DFT results

LaMnO4 [I41/amd] by r²SCAN+U → formation enthalpy -2.52 eV/atom
K2Cd3Cl8 [R-3m, #166] by HSE06 → computed direct band gap 5.10 eV
Li2SiO3 [C2/c] by r2SCAN → atomic volume 7.3 Å^3/atom; vs measured: Li2SiO3 (Cmc21): volume 9.84 Å³/atom (diffraction)
Na2Ca(OH)2S·6H2O [P4mm, #99] by r²SCAN+rVV10 → theoretical density 1.88 g cm⁻³, energy above the convex hull of competing phases 65 meV atom⁻¹, cohesion energy 3.66 eV/atom